Calculated properties

The (021) facet of beta-Zn2V2O7 (space group C2/m) was studied in r2SCAN meta-GGA, where its surface energy equals 0.55 J/m2. Within r2SCAN meta-GGA, TiFeAs (space group Pnma) is found to have a shear modulus of 79 GPa and a Young's modulus of 200 GPa. Within r2SCAN meta-GGA, the (110) facet of TiTa8 (space group I4/mmm) is found to have a surface energy of 2.42 J/m2. Within r²SCAN+rVV10, alpha-Na3AlF6 is found to have a density of 3.10 g/cm³, an energy above competing phases of -35 meV/atom and a cohesive energy of 4.68 eV/atom. In experiments on it, the density is 3 g/cm³ (cryolite, specific gravity, rounded). Within r2SCAN meta-GGA, Ti3ON (space group R3c) is found to have an energy of formation of -1.95 eV/atom. Within r2SCAN meta-GGA, Mn2Sn3O8 (space group P6_3mc) is found to have a density of 5.96 g/cm³, an energy above competing phases of 76 meV/atom and a cohesive energy of 4.82 eV/atom. HfTi2MnCo8 (space group R3m) was studied in r2SCAN meta-GGA, where its theoretical band gap equals 0.00 eV. NaSrYH6 (space group P-6) was studied in r2SCAN meta-GGA, where its energy of formation equals -0.60 eV/atom. Gd2Mo3O12 (space group C2/c) was studied in r²SCAN+U, where its bulk modulus equals 74 GPa. Within r²SCAN+U, MnSnF6 (space group R-3) is found to have a volume of 14.5 Å³/atom. In the lab, MnSnF6 (R-3) shows a volume of 14.93 Å³/atom (diffraction). Within r2SCAN meta-GGA, GdCuO2 (space group R-3m) is found to have a net moment of 0.00 μB/atom. K2RuO4 (space group Pnma) was studied in r2SCAN meta-GGA, where its theoretical band gap equals 1.31 eV. W3Mn3B4 (space group Amm2) was studied in r2SCAN meta-GGA, where its volume equals 10.3 Å³/atom. Within r2SCAN meta-GGA, Al2IrO6 (space group P321) is found to have a largest atomic moment of 1.06 μB, a magnetisation of 0.00 T and a lead of parallel spins over the best other order of -82 meV per magnetic atom. Within r2SCAN meta-GGA, Ti2VC3 (space group P-3m1) is found to have a net moment of 0.00 μB/atom. Within HSE06 hybrid DFT, Ga4TiO8 (space group C2/m) is found to have a theoretical least direct gap of 4.32 eV, a theoretical band gap with spin-orbit coupling of 4.31 eV, a density of 5.208 g/cm³ and an energy above competing phases of 2 meV/atom.